Simulation summary

crystal & space group & system & method & mean atomic volume [Å³/atom] & measured \\
\hline
rock-salt CaO & Fm-3m & +1.5% uniaxial strain along [110] & r²SCAN & 14 & unstrained CaO (Fm-3m): volume = 13.91 Å³/atom (diffraction) \\
AuC2SnW4 & P-6m2 & - & r²SCAN & 14 & - \\
BaPd2P4 & I4/mmm & - & MACE-MPA-0 (machine-learned potential) & 21 & - \\
Ga4HgP4Se & R3m & - & r²SCAN & 22 & - \\
Ca2SrZn3 & P4/mmm & - & PET-OMAD-S (machine-learned potential) & 25 & - \\
B2 RhY & Pm-3m & - & GGA-PBEsol & 19 & volume = 19.77 Å³/atom (diffraction) \\
STeW & Pm & - & PET-OMAD-S+D3(BJ) (machine-learned potential) & 20 & - \\
Br3Cl2In2Tl3 & Cm & biaxially strained by -1.2% in the (001) plane & DFT-LDA & 32 & - \\